Simulation summary

crystal	space group	case	method	remark	result	measured
SnO2	P42/mnm	on the lattice of WO2	GGA-PBEsol	without LO-TO splitting	highest phonon wavenumber at q = 0 (without LO–TO splitting) 836 cm-1	unstrained SnO2 (rutile, P42/mnm): highest zone-centre phonon = 776 cm⁻¹ (B2g Raman)
CsKGe2Br6	Pm	-	PBE0@PBE	-	theoretical Eg (direct) 4.834 eV	-
SnIn2Se2Te2	R3m	-	rev-vdW-DF2	-	D(E) averaged from about 0.2 eV below to about 0.2 eV above EF 0.236 states/eV per atom	-
Zn5Ge3O8	Cm	pressurized to 1 GPa	LDA	-	cell volume per atom 11.0 Å3/atom	-
demicheleite-(Br) (BiSBr)	-	under uniaxial strain of +1.5% in the [010] direction	PBE0@PBE	-	theoretical band-gap energy 3.14 eV	unstrained BiSBr (Pnma): band gap = 1.95 eV (experimental value quoted from Springer Materials)
GaSbSeTe2	-	2D sheet	GGA-PBE	-	ionisation energy 5.04 eV	-
SrPbNbTiO6	I-4	-	LDA	-	E_form -3.01 eV atom⁻¹	-
Cu2CdTiTe4	I-42m	+1% [110] uniaxial strain, lateral dimensions fixed	GGA-PBE	doubtful: the gap is so narrow that the bands may be inverted	hole effective mass mh* harmonically averaged over directions 0.475 m_0	-